First-principles data

We ran PBE+D3(BJ) on ordered Ti0.5Zr0.5S2 (P3m1, trigonal) (ε_[11-20] = -1.5%, uniaxial) (remark: doubtful: the gap is so narrow that the bands may be inverted) and found that its me* is 0.91 m0.

When AlBN2 (R3m, rhombohedral) is calculated with r²SCAN, the D_calc is 3.332 g/cc, the average nearest-neighbor distance is 1.642 Å, the unit-cell parameter a is 2.852 Å, the lattice parameter c is 13.97 Å and the average distance from the Al site to its 4 nearest neighbors is 1.819 Å.

We ran PBE+U on ordered PbHf0.5Ti0.5O3 (Pmm2, orthorhombic) and found that its me* is 0.32 m0.

We ran MACE-MPA-0 (machine-learned potential) on CsRbAgBiCl6 (F-43m) and found that its E_f is -1.45 eV/atom.

We ran LDA on Fe3Co2Mn (P-3m1) and found that its atomic volume is 10.4 A^3/atom.

When Cs4HFBr2 (Cmmm, orthorhombic) is calculated with PW91, the calculated minimum direct band gap is 3.458 eV.

When wurtzite GaP is calculated with LDA, the atomic volume is 19.7 A^3/atom. Experimentally, GaP (F-43m) has a volume of 20.24 Å³/atom (diffraction).

When GaBP2 (R3m, rhombohedral) (+1.6% (0001) biaxial strain) is calculated with r2SCAN+D3(BJ), the calculated band-gap energy is 0.91 eV.

When Al2O2Se (I4/mmm, tetragonal) is calculated with SevenNet-0 (machine-learned potential), the elastic tensor component C11 is 221.2 GPa, the elastic tensor component C12 is 106.9 GPa, the elastic tensor component C13 is 21.31 GPa, the elastic tensor component C33 is 221.3 GPa and the elastic tensor component C44 is -40.80 GPa.

We ran r2SCAN+rVV10 on ScZn3C2 (P6/mmm, hexagonal) and found that its atomic volume is 12.0 A^3/atom.

When tetragonal BaTiO3 (P4mm) is calculated with SevenNet-0+D3(BJ) (machine-learned potential), the atomic volume is 13.1 A^3/atom. Experimentally, it has a volume of 12.86 Å³/atom (diffraction).

We ran r²SCAN on Cd2AsF (P-6m2, hexagonal) and found that its mean density of states in a window of roughly ±0.2 eV centred on EF is 0.094 states/eV per atom.